Computed values

Within SevenNet-l3i5+D3(BJ) (machine-learned potential), GaAlAsSb (R3m) (+4.5% shear strain between [1-100] and [11-20]) (remark: without LO-TO splitting) is found to have a highest zone-center phonon of 314 cm⁻¹.
monoclinic ordered Hf$_{0.25}$Ti$_{0.75}$Si (Pm) (-2% biaxial strain in the (001) plane) was studied in MACE-MPA-0 (machine-learned potential), where its volume equals 15.1 Å³ per atom.
Within rev-vdW-DF2, hexagonal TiSSe (P6$_{3}$mc) (remark: doubtful) is found to have a density of states within about 0.4 eV of the Fermi level of 0.355 states/eV per atom.
rhombohedral Mo$_{6}$NiSe$_{8}$ (R$\bar{3}$) was studied in DFT (PBE), where its density of states within about 0.4 eV of the Fermi level equals 0.706 states/eV per atom, its spin polarisation near the Fermi level equals -8.79 % and its largest spin moment on one atom equals 0.243 μB.
Within r2SCAN meta-GGA, VMn2Sn (Fm-3m) (remark: doubtful) is found to have a bulk modulus of 98 GPa.
Within DFT (PBE), orthorhombic ordered Ge$_{0.5}$Si$_{0.5}$O$_{2}$ (Cmmm) (at 6 GPa) is found to have a longest distance from Si to its first shell of neighbours of 1.801 Å and a change in volume of -2.414 %.
Within DFT (PBEsol), Te (Pm-3m) is found to have a density of states within about 0.2 eV of the Fermi level of 0.541 states/eV per atom, a mean Fermi velocity of 16.17 10⁵ m/s and an elastic constant C44 of 1.37 GPa.
BaCaSn2O6 (P4/mmm) was studied in SevenNet-l3i5 (machine-learned potential), where its elastic constant C44 equals 68.00 GPa, its Poisson's ratio (Hill average) equals 0.262, its longitudinal speed of sound in a polycrystal equals 6.453 km/s, its transverse speed of sound in a polycrystal equals 3.664 km/s and its elastic Debye temperature equals 502.5 K.
trigonal HfW$_{3}$Mo$_{2}$N$_{6}$ (P$\bar{3}$m1) (at 8 GPa) was studied in DFT (PBEsol), where its density of states within about 0.4 eV of the Fermi level equals 0.382 states/eV per atom.
Within DFT-LDA, tetragonal YInN$_{2}$ (P4/mmm) is found to have a bulk modulus of 177 GPa.
rhombohedral KBe$_{2}$BO$_{3}$F$_{2}$ (R32) was studied in HSE06@PBE, where its calculated band gap equals 8.03 eV. In experiments on it, the optical gap is 8.45 eV (UV absorption edge).
Within HSE06 hybrid DFT, Re4STe7 (P3m1) is found to have a calculated band gap of 0.00 eV.
monoclinic SnGeO$_{3}$ (C2/m) (-1.5% biaxial strain in the (001) plane) was studied in r2SCAN+D3(BJ), where its longest distance from Sn to its first shell of neighbours equals 2.129 Å.
trigonal GeSi$_{5}$ (P3m1) was studied in DFT (PBEsol), where its formation energy equals 0.01 eV per atom.
cubic Lu$_{4}$FeIn$_{6}$Ga$_{6}$ (Im$\bar{3}$m) was studied in DFT (PBE), where its formation energy equals -0.33 eV per atom.
cubic PbZrO3 (Pm-3m) was studied in DFT (PBE), where its electron effective mass equals 0.28 electron masses.
hexagonal TiCoSi (P$\bar{6}$2m) was studied in SevenNet-0 (machine-learned potential), where its volume equals 13.0 Å³ per atom.
B11 TiCu (at 6 GPa) was studied in PET-MAD-S 1.6 (machine-learned potential), where its lowest optical phonon at the zone centre (negative if imaginary) equals 189.4 cm⁻¹.
trigonal Zn$_{6}$SSe$_{3}$Te$_{2}$ (P3m1) was studied in PET-OMat-S+D3(BJ) (machine-learned potential), where its elastic constant C44 equals 19.02 GPa, its Poisson's ratio (Hill average) equals 0.318, its longitudinal speed of sound in a polycrystal equals 4.132 km/s, its transverse speed of sound in a polycrystal equals 2.133 km/s and its elastic Debye temperature equals 246.7 K.
tetragonal ordered InAs$_{0.5}$P$_{0.5}$ (P$\bar{4}$m2) was studied in DFT (PBEsol), where its lattice constant a equals 4.230 Å, its lattice constant c equals 5.979 Å, its density equals 5.209 g/cm³, its mean distance to the nearest neighbour equals 2.576 Å, its shortest distance from In to its first shell of neighbours equals 2.562 Å and its longest distance from In to its first shell of neighbours equals 2.618 Å.
Within DFT (PBE), rhombohedral ordered Mg$_{0.5}$Hg$_{0.5}$S (R3m) is found to have an electron effective mass of 0.11 electron masses.
Within PBE+SOC, hexagonal tantalum phosphide (TaP) (P$\bar{6}$m2) is found to have a density of states within about 0.2 eV of the Fermi level of 0.138 states/eV per atom.
Within DFT (PBEsol), tetragonal BaMg$_{4}$ (I4/mmm) is found to have a volume of 31.0 Å³ per atom.
Within PET-OMAD-S (machine-learned potential), trigonal ZrSi$_{5}$C$_{6}$ (P3m1) is found to have a volume of 11.3 Å³ per atom.
Within PET-OMat-S (machine-learned potential), trigonal ordered CoPdSi$_{0.5}$Ge$_{0.5}$ (P3m1) (remark: doubtful: it relaxed to a cell whose proportions differ from the given one's by over 8%) is found to have a formation energy of -0.27 eV per atom.
rhombohedral Hf$_{5}$C$_{2}$N$_{3}$ (R$\bar{3}$m) was studied in PW91, where its calculated band gap equals 0.00 eV.
Within DFT-LDA, SnZnO2 (P4mm) is found to have an electron effective mass of 0.47 electron masses.
Mn2Au (Cmcm) was studied in DFT (PBEsol), where its magnetic moment equals 0.00 μB per atom.
Within DFT (PBE), trigonal ordered Ga$_{0.5}$Al$_{0.5}$N (P3m1) (-1% biaxial strain in the (0001) plane) is found to have a hole mass (harmonic mean over directions) of 0.667 m_e, an energy relative to the unstrained cell of 3.070 meV/atom and a mean in-plane stress, positive in tension of -4.381 GPa.
Within PET-OMat-S (machine-learned potential), Ru4Pt (P-3m1) is found to have a volume of 14.2 Å³ per atom.
monoclinic SbGaSe$_{2}$Te (Pm) (+1.5% uniaxial strain along [100]) was studied in PBE+D3(BJ), where its lattice constant a equals 7.013 Å, its lattice constant b equals 3.900 Å, its lattice constant c equals 9.603 Å, its density equals 6.208 g/cm³, its mean distance to the nearest neighbour equals 2.735 Å and its shortest distance from Ga to its first shell of neighbours equals 2.571 Å.
tetragonal ordered LiZn$_{0.5}$Cd$_{0.5}$P (P$\bar{4}$m2) (+1% uniaxial strain along [100]) was studied in HSE06@PBE, where its calculated smallest direct gap equals 1.688 eV.